{"compound": "AsTeBr", "space_group": "P63mc", "method": "DD-PBE0", "calculated lowest direct band-gap energy E_dir [eV]": 1.212}
{"compound": "SnSi5C6", "space_group": "Pmm2", "method": "DFT-HSE06", "calculated lowest direct band-gap energy E_dir [eV]": 1.798, "direction-averaged hole mass mh (harmonic mean) [m₀]": 0.565}
{"compound": "LaMoN3", "space_group": "Ama2", "method": "HSEsol", "calculated lowest direct band-gap energy E_dir [eV]": 1.880}
{"compound": "HfZr2SiO8", "space_group": "I-42m", "system": "at 20 GPa", "method": "DFT-HSE06", "calculated lowest direct band-gap energy E_dir [eV]": 6.380}
{"compound": "ordered Ga0.6Al0.4Sb", "space_group": "I-4m2", "observed": "Ga0.6Al0.4Sb (alloy, F-43m): band gap 1.16 eV (300 K, cast ingot, p-type 8.6e17 to 2.8e18 cm-3, optical)", "method": "DFT-PBEsol", "calculated lowest direct band-gap energy E_dir [eV]": 0.413}
{"compound": "TiSi2-type RuAl2", "system": "under uniaxial strain of -1.5% in the [010] direction", "method": "DFT-HSE06", "calculated lowest direct band-gap energy E_dir [eV]": 1.753, "strain energy Es [meV per atom]": 3.250, "σ_uniaxial (tensile > 0) [GPa]": -5.178}
{"compound": "BiNbO4 (bismuth orthoniobate)", "space_group": "I4_1/a", "observed": "BiNbO4 (P-1): optical gap 3.36 eV (at an unstated temperature, by diffuse reflectance, on a polycrystal)", "method": "HISS", "calculated lowest direct band-gap energy E_dir [eV]": 4.932}
{"compound": "Hg3Zn5S8", "space_group": "P3m1", "method": "DFT-HSE06", "calculated lowest direct band-gap energy E_dir [eV]": 1.352}